DFT results

When CsCl-type nickel monoaluminide is calculated with first-order quasi-harmonic phonons in HSE06 (with r2SCAN's k-mesh correction), the HSE06 equilibrium volume at room temperature with phonon contributions is 11.93 A^3/atom and the absolute ratio of negative- to positive-Grüneisen mode contributions to thermal expansion at room temperature (HSE06) is 0.00 %. As measured, it has a volume of 11.96 Å³/atom (diffraction).